Simulation summary

compound & symmetry & case & functional & remark & result & lab value \\
\hline
PtP$_2$SnSe$_6$ & C2, no. 5 & uniaxial [001] strain of -0.5% & PBE & - & electron band mass 0.54 m_e & - \\
SrCaZrTiO$_6$ & I$\bar{4}$, no. 82 & - & PBEsol & - & calculated minimum direct band gap 2.926 eV & - \\
Ga$_2$Al$_2$P$_3$As & Pm, no. 6 & +3.6% biaxial strain parallel to (100), zero out-of-plane strain & PBEsol & doubtful & static relative permittivity 13.4 & - \\
moschelite (HgI) & - & at 1 GPa & vdW-DF-cx & - & electron band mass 0.18 m_e & - \\
LiIrIn$_2$ & Fm$\bar{3}$m, no. 225 & - & PBE & - & volume 17.4 Å³/atom & volume 16.88 Å³/atom (diffraction) \\
TiNbO4 & I-4m2 & - & r2SCAN & - & DOS near E$_F$ (about ±0.2 eV) 0.409 states/eV per atom; spin polarization near the Fermi level 78.77 %; highest spin magnetic moment among all atomic sites 0.404 μ_B; total-energy difference E − E_Pmn21 21.25 meV per atom & - \\
ZnLu$_2$S$_4$ & - & 2D slab & PW91 & doubtful: the smearing may have much effect on the result & electron affinity χ 6.24 eV & - \\
InGa$_2$AlP$_4$ & P$\bar{4}$m2, no. 115 & - & BLYP & - & E$_f$ -0.50 eV per atom & - \\
CsBa$_2$AsCl$_2$ & P$\bar{6}$m2, no. 187 & uniaxial [11$\bar{2}$0] strain of +2.25% & MACE-MPA-0 (machine-learned potential) & without LO-TO splitting & ω$_{max}$(Γ) 152 cm-1 & - \\
NbO & Pm$\bar{3}$m, no. 221 & - & r2SCAN & - & volume 12.5 Å³/atom & volume 12.44 Å³/atom (diffraction) \\
rock-salt RbI & Fm$\bar{3}$m, no. 225 & at 3 GPa & PBEsol & - & directionally averaged hole effective mass (harmonic mean) 0.804 m_e & - \\
CrH$_2$ & I4/mmm, no. 139 & - & r2SCAN & doubtful: it relaxed to a cell whose proportions differ from the given one's by over 8% & volume 6.7 Å³/atom & - \\
MgZnSi$_2$O$_6$ & R3, no. 146 & uniaxial [11$\bar{2}$0] strain of -2.4% & PBEsol & - & volume 8.8 Å³/atom & - \\
TiMo$_2$CN$_2$ & P$\bar{3}$m1, no. 164 & - & PBEsol & - & E$_f$ -0.74 eV per atom & - \\
ScNbH$_2$ & Pmmm, no. 47 & - & LDA & - & DOS near E$_F$ (about ±0.2 eV) 0.486 states/eV per atom & - \\
HfMoC$_2$ & R$\bar{3}$m, no. 166 & - & PBEsol & - & volume 11.1 Å³/atom & - \\
SnGeSTe & R3m, no. 160 & -3.6% (0001) biaxial strain & rev-vdW-DF2 & - & energy relative to the unstrained structure 17.68 meV per atom; average in-plane stress (tensile positive) -2.864 GPa & - \\
zinc-blende GaBi & F-43m & - & SevenNet-0 (machine-learned potential) & without LO-TO splitting & ω$_{max}$(Γ) 152 cm-1 & - \\
Ba$_2$SrTi$_3$O$_9$ & Cm, no. 8 & +2.25% biaxial strain parallel to (001), zero out-of-plane strain & PBEsol & - & energy relative to the unstrained structure 8.704 meV per atom; average in-plane stress (tensile positive) 4.982 GPa & - \\
InSc$_2$AlN$_4$ & P3m1, no. 156 & - & PBE & - & electron band mass 0.29 m_e & - \\
Co$_3$PdFe$_3$ & R3, no. 146 & - & PET-OMat-S (machine-learned potential) & - & bulk elastic modulus 156 GPa & - \\
ScTiGa2O6 & R3 & - & SevenNet-l3i5 (machine-learned potential) & - & E$_f$ -2.45 eV per atom & - \\
AuAlF$_4$ & Cmmm, no. 65 & - & PBE+D4 & doubtful & directionally averaged hole effective mass (harmonic mean) 1.692 m_e & - \\
SrPbP & P$\bar{6}$m2, no. 187 & at 4 GPa & r2SCAN & - & DOS near E$_F$ (about ±0.2 eV) 0.314 states/eV per atom; mean Fermi velocity ⟨v$_F$⟩ 6.765 10⁵ m/s & - \\
YAlN$_2$ & P4/mmm, no. 123 & - & LAK & - & volume 12.3 Å³/atom & - \\
ZrSiC$_2$ & R3m, no. 160 & uniaxial [0001] strain of +0.8% & HSE06@PBE & - & calculated minimum direct band gap 1.803 eV & - \\
AlGaZnO$_4$ & R3m, no. 160 & uniaxial [11$\bar{2}$0] strain of +3% & PBE+D3(BJ) & doubtful & directionally averaged hole effective mass (harmonic mean) 1.202 m_e & - \\
WMoS2Se2 & P-6m2 & -3% biaxial strain in the (0001) plane & PBE & - & calculated bandgap energy 0.72 eV & WMoS2Se2 (alloy, P63/mmc): optical gap 1.74 eV (nanostructure, UV-Vis absorbance) \\
CuNi$_4$GaSe$_8$ & F$\bar{4}$3m, no. 216 & +1.5% (110) biaxial strain & PBEsol & - & D$_{calc}$ 6.386 g/cc; average nearest-neighbor distance 2.401 Å; minimum first-shell distance around Cu 2.398 Å; largest Cu–ligand distance in the first coordination shell 2.407 Å & - \\
SrPbNb$_2$O$_6$ & P4/mmm, no. 123 & +2% axial strain along [001] at fixed cross-section & PBEsol & - & DOS near E$_F$ (about ±0.2 eV) 0.311 states/eV per atom & - \\
SnMgO$_2$ & P2$_1$/m, no. 11 & - & PBEsol+D3(BJ) & - & volume 15.3 Å³/atom & - \\
Na$_3$SbO$_4$ & P$\bar{4}$3n, no. 218 & - & PW91 & - & directionally averaged hole effective mass (harmonic mean) 3.275 m_e & - \\